Calculations on the (001) surface of MnB (space group Cmcm) (8.8 Å film) with HSEsol yield a total magnetic moment per atom of 1.34 Bohr magnetons per atom.

With r2SCAN, we obtain for cubic SnCoMn₂ (space group #216) a total magnetic moment per atom of 2.07 Bohr magnetons per atom. In the lab, it shows a saturation moment per atom of 0.745 μB (polycrystal, 5 K, SQUID).

Calculations on the (101) surface of tetragonal AgAu₄Mn (space group #123) (thickness t = 9.4 Å) with LDA (VWN) (remark: not the ground state) yield a total magnetic moment per atom of 0.70 Bohr magnetons per atom.

Calculations on the (010) surface of La3FeAu (space group C2/m) (3.8 Å film) with WC yield a total magnetic moment per atom of 0.00 Bohr magnetons per atom.

Calculations on tetragonal Au₄Cu₄Ru (space group #139) with HSE06 yield a total magnetic moment per atom of 0.22 Bohr magnetons per atom.

With PBEsol, we obtain for the (110) surface of tetragonal Ga₄Co₅Fe (space group #123) (thickness t = 8.0 Å) a total magnetic moment per atom of 0.51 Bohr magnetons per atom.

Calculations on the (11-20) surface of NaNiO6I (space group P312) (7.4 Å film) with HSE06 yield a total magnetic moment per atom of 0.15 Bohr magnetons per atom.

Calculations on the (100) surface of Fe3Ni2 (space group Pmna) (4.0 Å film) with PBEsol yield a total magnetic moment per atom of 1.93 Bohr magnetons per atom.

With HSE06, we obtain for tetragonal PtCo₃ (space group #139) a total magnetic moment per atom of 1.58 Bohr magnetons per atom.

Calculations on the (110) surface of tetragonal FeRu₂Nb (space group #123) (thickness t = 8.8 Å) with PBEsol yield a total magnetic moment per atom of 0.93 Bohr magnetons per atom.

With HSE06, we obtain for the (10-10) surface of CrNi5 (space group P-62m) (7.4 Å film) a total magnetic moment per atom of 1.26 Bohr magnetons per atom.

Calculations on the (100) surface of orthorhombic VWO₄ (space group #31) (thickness t = 7.0 Å) with r2SCAN yield a total magnetic moment per atom of 0.37 Bohr magnetons per atom.